Calculated properties

Formula	Space group	Case	measured	Functional	Remark	Result
AlCuRhSc(110)	#216	13.1 Å film	-	DFT-r2SCAN	-	surface energy 1.5 J/m²
RuCoCu2Al6	P3m1	(11-20) surface, 4.1 Å film	-	WC	doubtful: it includes the strain energy of another functional's geometry	surface energy 1.8 J/m²
Al4FeY	#51	-	-	TPSS	-	electronic density of states near the Fermi level (within about 0.4 eV) 0.512 states/eV per atom
TiInTlKCl6	#146	-	-	HISS	-	average volume per atom 31 Å3/atom
PtRu(11-20)	#187	8.2 Å film	-	WC	-	electronic density of states near the Fermi level (within about 0.2 eV) 1.462 states/eV per atom
CuPd2Sc	-	(100) thin film, about 10 Å thick ({110} on the underlying tetragonal axes)	-	DFT-PBEsol	-	vacuum work function 4.0 eV
WTi2(110)	#139	11.3 Å film	-	v2-sregTM	-	vacuum work function 4.7 eV
Ti2Ta2Ru3Cu	R3m	Ni substituting for Cu, 1 in 4	-	DFT-PBEsol	-	ΔE_sub -0.6 eV
CuPt2	#156	neutral platinum on the copper site (Pt_Cu) (next to 3 Cu and 9 Pt), 36-atom cell, Pt-rich	-	DFT-r2SCAN	-	defect formation enthalpy ΔHf -0.1 eV
Ga4PAs3	#6	-	Ga4PAs3 (alloy, F-43m): band gap = 1.72 eV (film, photoluminescence)	DFT-HSE06	-	calculated largest gap near EF 1.723 eV; calculated ε(lowest unoccupied) − ε(highest occupied) 1.723 eV
In5CuNi6	#187	cobalt-for-nickel substitution (Co_Ni), 1 in 18	-	DFT-r2SCAN	-	electronic density of states near the Fermi level (within about 0.4 eV) 0.595 states/eV per atom
NiPdMg2	#123	aluminum-for-magnesium substitution (Al_Mg), 1 in 16	-	r2SCAN+SOC	-	electronic density of states near the Fermi level (within about 0.4 eV) 0.370 states/eV per atom
Al	-	(0001) thin film, about 14 Å thick	-	DFT (LDA)	doubtful	electronic density of states near the Fermi level (within about 0.2 eV) 0.438 states/eV per atom
Ni3GaTe2	-	Sn substituting for Ga in a sheet, 11.1% Sn	-	r2SCAN+SOC	-	vacuum work function 4.3 eV
Ga3Sr3N5	#2	neutral strontium vacancy (V_Sr) (site 3 of 3), 44-atom cell	-	PBEsol+D3	-	calculated ε(lowest unoccupied) − ε(highest occupied) 0.000 eV
NiRb2H4(100)	#139	5.9 Å film	-	DFT-PBEsol	-	conduction band minimum below the vacuum level 1.5 eV
chalcopyrite CdSiSb2(110)	-	9.0 Å film	-	DFT-PBEsol	-	calculated band gap Eg 0.2 eV
GaTi4C2S	#187	-	-	DFT-PBEsol	without LO-TO splitting	maximum zone-center phonon frequency (no LO-TO splitting) 647 1/cm
CdZn6Te7	R3m	Cl substituting for Te (site 6 of 7), 4.76% Cl	-	DFT-PBEsol	-	calculated largest gap near EF 0.557 eV; calculated ε(lowest unoccupied) − ε(highest occupied) 0.000 eV
Sn2Ni2BaO7	#139	neutral tin vacancy (V_Sn), 24-atom cell, from the pure elements	-	DFT-r2SCAN	not the ground state; doubtful: it includes the strain energy of another functional's geometry	defect formation enthalpy ΔHf 8.0 eV
BiO2	#15	zirconium-for-bismuth substitution (Zr_Bi) (6-fold site), 1 in 12	undoped BiO2 (monoclinic, C2/c): optical gap = 2.0 eV (powder, UV-Vis diffuse reflectance)	DFT-HSE06	doubtful: the run may have ended in a false, metastable or unconverged electronic or spin state	calculated largest gap near EF 2.298 eV; calculated ε(lowest unoccupied) − ε(highest occupied) 0.000 eV
Pd8Ca3Ba	#156	neutral calcium on the palladium site (Ca_Pd) (site 1 of 4), 36-atom cell	-	DFT-HSE06	-	electronic density of states near the Fermi level (within about 0.4 eV) 0.274 states/eV per atom
AlB2P2As	I-4m2	(100) surface, 6.9 Å film	-	HSE12	-	conduction band minimum below the vacuum level 4.8 eV
AuCo2Te4	#141	-	-	HISS	-	electronic density of states near the Fermi level (within about 0.4 eV) 0.244 states/eV per atom
1T-TiSe2	-	molybdenum-for-titanium substitution (Mo_Ti), 1 in 9	-	vdW-DF-C09	-	electronic density of states near the Fermi level (within about 0.4 eV) 0.442 states/eV per atom; net spin magnetic moment per cell 0.001 Bohr magnetons; largest atomic spin magnetic moment 0.001 Bohr magnetons
PdBaAs	-	(11-20) thin film, about 9 Å thick, with Ni for the outermost Pd	-	vdW-DF2	-	vacuum work function 3.5 eV
NaC	#71	magnesium-for-sodium substitution (Mg_Na), 1 in 16	-	r2SCAN+D3(BJ)-ATM	doubtful	net spin magnetic moment per cell 0.107 Bohr magnetons; largest atomic spin magnetic moment 0.002 Bohr magnetons
Ba3Al2GeSi	Imm2	-	-	HISS	-	electronic density of states near the Fermi level (within about 0.2 eV) 0.294 states/eV per atom
Ga3PtBa	#15	lithium-for-gallium substitution (Li_Ga) (5-fold site), 1 in 18	-	DFT-HSE06	-	ΔE_sub 0.9 eV
CoNiCuAl	F-43m	Ge substituting for Al, 1 in 8	-	PBEsol+DMFT	-	max. long-lived d moment (PM state) 0.317 Bohr magnetons; max. instantaneous d moment 1.396 Bohr magnetons
RbAu2AsS4	I222	-	-	PET-OMAD-S+D3(BJ) (machine-learned potential)	doubtful: it relaxed to a cell whose proportions differ from the given one's by over 8%; without LO-TO splitting	maximum zone-center phonon frequency (no LO-TO splitting) 377 1/cm
Co3Ru4Mo	#35	-	-	DFT-r2SCAN	-	electronic density of states near the Fermi level (within about 0.4 eV) 0.979 states/eV per atom; near-EF spin polarization -7.48 %; largest atomic spin magnetic moment 1.480 Bohr magnetons